Simulation summary

At the LDA level, GeBi2I2 (R-3m) shows an elastic constant C44 of 11.93 GPa.
At the WC level, cubic PtInGa (110) (F-43m) (11.1 Å film) (remark: doubtful) shows a density of states within about 0.2 eV of the Fermi level of 0.484 states/eV per atom.
At the PBEsol level, orthorhombic Li2SbNbO6 (010) (Amm2) (13.3 Å film) shows an ionization energy of 7.67 eV.
At the PBEsol level, a thin (001)-oriented layer of Rh2Al9 (about 9 Å thick, with Ni for the outermost Al) shows a work function of 4.55 eV.
According to PBEsol, PdAu3 (I4/mmm) has an energy of formation of -0.08 eV/atom. In experiments on PdAu3 (alloy, Fm-3m), the formation enthalpy is -32 kJ/mol, or -0.082 eV/atom (298 K, direct reaction calorimetry).
According to r2SCAN, a neutral La-on-Ga antisite (next to 6 La and 3 Mg) in trigonal MgLaGa (P31m) (27-atom cell) has a density of states within about 0.4 eV of the Fermi level of 0.602 states/eV per atom.
According to PBEsol, orthorhombic BaSrSnTiO6 (Pmmm) has a density of 6.226 g/cm³, a mean distance to the nearest neighbour of 2.148 Å, a lattice constant a of 4.030 Å, a lattice constant b of 5.669 Å, a lattice constant c of 5.691 Å and a mean distance from Ba to its 12 nearest neighbours of 2.859 Å.
At the r2SCAN level, a Cu-on-Si substitution in tetragonal NbSiAs (P4/nmm) (1 in 8) shows a substitution energy of 0.98 eV.